DFT results

When Al2 Ga3 N5 (Imm2, orthorhombic) is calculated with r2SCAN meta-GGA, the density ρ is 5.024 g/cm^3, the average distance from each atom to its closest neighbor is 1.905 Å, the lattice parameter a is 3.148 Å, the b is 15.74 Å, the c is 4.444 Å and the ⟨d_NN⟩ (Ga site, 4-fold coordination) is 1.952 Å.
When C40 VSi2 (P6422, hexagonal) is calculated with mBEEF, the average volume per atom is 12 Å³ per atom. In the lab, it shows a volume of 12.82 Å³/atom (diffraction).
We ran PET-OMAD-S (machine-learned potential) on Mg1 Sc4 Sn4 Zn3 (Imm2, orthorhombic) (remark: without LO-TO splitting) and found that its top zone-centre optical mode is 319 1/cm.
When Rb1 Sc1 Te2 (R-3m, rhombohedral) is calculated with PET-OMat-S (machine-learned potential) (remark: without LO-TO splitting), the top zone-centre optical mode is 224 1/cm.